First-principles data

RuGaCl6 (R-3)
functional: r2SCAN meta-GGA
largest on-site spin moment: 0.754 Bohr magnetons

3R-molybdenum diselenide (R3m), +2% uniaxial strain along [0001]
functional: HSE06+D3
calculated bandgap: 1.58 eV
measured: MoSe2 (R3m): optical gap = 1.54 eV (nanostructure, 1 layer, photoluminescence)

Co4NiAl3 (P4mm)
functional: WC
mean density of states in a window of roughly ±0.2 eV centred on EF: 0.559 states/eV per atom
electron spin polarization in an energy window around EF: -21.22 %
largest on-site spin moment: 1.777 Bohr magnetons

Al4SiC4 (P63mc), -1% biaxial strain in the (0001) plane
functional: r2SCAN meta-GGA
volume: 11.0 A^3/atom
measured: unstrained Al4SiC4 (P63mc): volume = 11.20 Å³/atom (298 K, diffraction)

InAl2C (P63/mmc), at 6 GPa
functional: r2SCAN+rVV10
mean density of states in a window of roughly ±0.2 eV centred on EF: 0.117 states/eV per atom

Ga2AsSb (R3m), +2% biaxial strain in the (10-10) plane, other dimensions held
functional: MACE-MPA-0 (machine-learned potential)
strain energy per atom: 7.832 meV per atom
average in-plane normal stress (+ tensile, − compressive): 2.243 GPa

Sc3AlO (Pm-3m)
functional: r2SCAN-L
mean density of states in a window of roughly ±0.2 eV centred on EF: 0.685 states/eV per atom

InSiTe3, sheet, -1.5% biaxial strain in its plane
functional: r2SCAN meta-GGA
EA: 4.28 eV

ScRhH6 (R-3m)
functional: r2SCAN meta-GGA
volume: 7.3 A^3/atom

C16H14IN3S2 (P1), at 6 GPa
functional: rVV10
CBM effective mass: 2.21 m₀

YCu2O4 (I41/a), -1.5% biaxial strain in the (001) plane
functional: r2SCAN meta-GGA
out-of-plane strain normal to (001): 0.887 %

FeNi9Cu2 (P4/mmm), +1.2% uniaxial strain along [001]
functional: PET-OMat-S (machine-learned potential)
volume: 11.0 A^3/atom

Sc5SiSeS3 (Cm), -2.4% biaxial strain in the (010) plane
functional: DFT (PBEsol)
mean density of states in a window of roughly ±0.2 eV centred on EF: 0.397 states/eV per atom
strain energy per atom: 17.84 meV per atom
average in-plane normal stress (+ tensile, − compressive): -7.091 GPa

MnOsSe2 (P-4m2)
functional: MS0
remark: doubtful: it includes the strain energy of another functional's geometry
E_f: -0.05 eV atom⁻¹

MgCd3Se3Te (Pmm2)
functional: r2SCAN meta-GGA
calculated bandgap: 0.00 eV

Sc3Pt2Ga (Immm), +0.5% biaxial strain in the (010) plane
functional: r2SCAN meta-GGA
longest Ga–neighbour distance in the first coordination sphere: 3.571 Å
out-of-plane strain normal to (010): -0.550 %

ZrNbNi2Si4 (P4mm)
functional: PET-OMat-S (machine-learned potential)
VRH shear modulus G: 87.88 GPa
aggregate Young's modulus Y (VRH): 219.5 GPa
single-crystal elastic constant C11: 243.5 GPa
single-crystal elastic constant C12: 110.3 GPa
single-crystal elastic constant C13: 101.7 GPa
single-crystal elastic constant C33: 202.1 GPa

BaSrAu3Ge4As (Pmm2)
functional: DFT (PBEsol)
bulk modulus: 77 GPa

USiS (P4/nmm), +2.4% biaxial strain in the (001) plane, other dimensions held
functional: DFT-LDA
mean density of states in a window of roughly ±0.2 eV centred on EF: 1.756 states/eV per atom
electron spin polarization in an energy window around EF: 64.68 %
largest on-site spin moment: 1.383 Bohr magnetons
strain energy per atom: 22.89 meV per atom
average in-plane normal stress (+ tensile, − compressive): 7.939 GPa

HfSSe (P2)
functional: r2SCAN+D3(BJ)
E_f: -1.34 eV atom⁻¹

ScGaAl2N4 (Pm), Pm order with 46% unlike pairs
functional: HSE06 hybrid DFT
volume: 11.6 A^3/atom

CaMgHg2Al2 (P-3m1)
functional: SevenNet-0 (machine-learned potential)
bulk modulus: 47 GPa

TaCrIr6 (P4/mmm)
functional: MACE-MPA-0 (machine-learned potential)
E_f: -0.44 eV atom⁻¹

GaAl3P2As2 (Amm2), -1.6% biaxial strain in the (010) plane
functional: PET-OMat-S (machine-learned potential)
strain energy per atom: 5.384 meV per atom
average in-plane normal stress (+ tensile, − compressive): -2.480 GPa

C6H6Te6 (P21/c)
functional: PBEsol+D3
CBM effective mass: 1.95 m₀

KP6 (Pm-3m)
functional: N12
volume: 26.1 A^3/atom

NbMoSeTe3 (P-6m2), -1.5% uniaxial strain along [1-100]
functional: r2SCAN+rVV10
calculated bandgap: 0.00 eV

TiW2AlC2 (P63/mmc)
functional: SevenNet-l3i5 (machine-learned potential)
single-crystal elastic constant C44: 76.08 GPa
ν (Hill average): 0.330
longitudinal sound speed in the polycrystalline material: 5.567 km/s
S-wave velocity of the polycrystalline material: 2.802 km/s
θD^el: 403.4 K

BaTa4C6 (P4/mmm), +1% uniaxial strain along [110]
functional: DFT-LDA
mean density of states in a window of roughly ±0.4 eV centred on EF: 0.534 states/eV per atom

PdPt4 (C2/m)
functional: BEEF-vdW
remark: doubtful: it includes the strain energy of another functional's geometry
E_f: 0.00 eV atom⁻¹

CoNi7B4 (Amm2), +2% uniaxial strain along [001]
functional: DFT (PBEsol)
longest Ni–neighbour distance in the first coordination sphere: 2.687 Å
average strain perpendicular to the loading direction: -0.588 %

B8 aluminum arsenide, +1% uniaxial strain along [0001]
functional: OFR2
mean density of states in a window of roughly ±0.2 eV centred on EF: 0.207 states/eV per atom
⟨vF⟩: 6.257 10⁵ m/s
strain energy per atom: 0.456 meV per atom
axial stress under uniaxial loading (tensile positive): 0.882 GPa